Computed values

When SmIr2Ge2 (I4/mmm) is calculated with DFT-PBEsol, the density ρ is 12.68 g/cc, the mean NN distance is 2.600 Å, the unit-cell parameter a is 4.132 Å, the lattice parameter c is 10.44 Å and the mean distance between the germanium site and the 5 closest atoms is 2.477 Å.

We ran DFT-HSE06 on InSn (P4/mmm) (under uniaxial strain of -1% in the [100] direction) (remark: doubtful: the k-mesh, or the interpolation on it, may be too coarse) and found that its volume is 27 Å³/atom.

We ran LMBJ on KAuCdS2 (P2/c) and found that its harmonic average of the effective mass of holes over crystal directions is 1.248 m₀.

When Sc2TaNbGe2 (P-4m2) is calculated with LDA+SOC, the mean density of states in a window of roughly ±0.2 eV centred on EF is 0.997 states/eV per atom.

When Hf2N2O (I4/mmm) is calculated with WC, the volume is 17 Å³/atom.

We ran PBEsol0 on HfSn2S4Se2 (Cm) (biaxially strained by +2.4% in the (001) plane) and found that its calculated direct band gap is 1.952 eV.

When B3 MgSe (biaxially strained by +2.25% in the (111) plane) is calculated with DFT-PBEsol, the volume is 27 Å³/atom.

We ran DFT-PBEsol on KSbF6 (Fm-3m) and found that its volume is 23 Å³/atom.

When TaCo3S4 (P-43m) is calculated with MACE-MPA-0 (machine-learned potential) (remark: not the ground state), the frequency of the lowest Γ-point optical mode (negative values denote imaginary frequencies) is 90.40 cm-1.

Experimentally, BaCu2O2 (I41/amd) has a volume of 16.48 Å³/atom (diffraction). We ran r2SCAN+D3(BJ) on BaCu2O2 (I4_1/amd) and found that its volume is 16 Å³/atom.

We ran AM05 on RbMgBiBr6 (P312) (remark: doubtful: it relaxed to a cell whose proportions differ from the given one's by over 8%) and found that its electron effective mass is 0.97 m₀.

When TlMgScI2Br4 (C2) is calculated with MS2, the calculated energy band gap is 3.1 eV.

We ran DFT-HSE06 on BaAu2P2 (I4/mmm) (remark: doubtful: it includes the strain energy of another functional's geometry) and found that its formation enthalpy is -0.5 eV/atom.

We ran MACE-MPA-0 (machine-learned potential) on Ta4NiIr7 (C2/m) and found that its formation enthalpy is -0.6 eV/atom.

Experiment gives MnS2 (Pa-3) an ordered moment of 5 μB (for Mn, 4.2 K). We ran DFT-r2SCAN on MnS2 (R-3m) and found that its maximum spin magnetic moment on a single atom is 3.108 μB.

As measured, unstrained Bi2GeO5 (Cmc21) has a volume of 14.46 Å³/atom (diffraction). When Bi2GeO5 (Cmc2_1) (biaxially strained by +2% in the (001) plane) is calculated with PET-MAD-S 1.6 (machine-learned potential), the volume is 15 Å³/atom.